Computed values

formula; symmetry; system; method; remark; result; observed
LaSi2NbO8; I-4m2; -; TM; -; harmonic average of the effective mass of holes over crystal directions 1.325 m_e; -
Ti3CoPt2Ge3; R32; -; PBEsol; -; "polycrystalline longitudinal sound velocity 5.336 km s⁻¹; isotropic aggregate VS 2.808 km s⁻¹; θD from the mean sound velocity 384.0 K"; -
L12 ZrRh3; -; +3.6% biaxial strain in the (111) plane; LDA; -; volume 15.3 Å^3/atom; unstrained ZrRh3 (Pm-3m): volume = 14.68 Å³/atom (diffraction)
SrIn2O4; Pnma; +1.6% biaxial strain in the (001) plane, other dimensions held; r²SCAN; -; "lowest optical phonon frequency at Γ (imaginary shown as negative) 65.24 cm-1; average ε∞ 4.246; directionally averaged long-wavelength refractive index 2.061"; -
Cd6ZrO8; Fm-3m; -; MACE-MPA-0 (machine-learned potential); -; bulk modulus B0 109 GPa; -
Nb4Ni4Si3Ge; I4mm; -; MACE-MPA-0 (machine-learned potential); -; E_f -0.67 eV per atom; -
CaTlSbI4Br2; C2; -; PBEsol; doubtful; electron effective mass m* 0.59 m_e; -
Mg3Hf2TiIr3Al3; Imm2; +1.5% biaxial strain in the (001) plane; PBEsol; -; lowest optical phonon frequency at Γ (imaginary shown as negative) 74.17 cm-1; -
SnGe2Se6; C2/m; -; rVV10; -; volume 24.8 Å^3/atom; -
Lu2CuAl3; Cm; -; r²SCAN; -; intrinsic resistivity at 300 K 31.8 uOhm cm; -
BClBrI; P2_1/m; -; SCAN; doubtful: it includes the strain energy of another functional's geometry; E_f -0.69 eV per atom; -
Mg2Rh4GaSi; P4/mmm; -; r²SCAN; -; density of electronic states g(E) within roughly 0.2 eV on either side of the Fermi level 0.175 states/eV per atom; -
Sc2ZnAl; P4/mmm; -; HSE06; -; bulk modulus B0 80 GPa; -
CuMn2InS4; I-42m; -; PBEsol; -; "harmonic average of the effective mass of holes over crystal directions 2.279 m_e; Hill shear modulus 20.74 GPa; Young's modulus E in the Hill approximation 56.43 GPa; largest local spin magnetic moment μ_spin 3.832 Bohr magnetons; Poisson's ratio (Voigt–Reuss–Hill average) 0.361"; -
RaS2; C2/c; +1.6% biaxial strain in the (001) plane; PBEsol; -; volume 30.9 Å^3/atom; -
Be3Zn2SeTe4; R3m; -; r²SCAN; -; E_f -0.55 eV per atom; -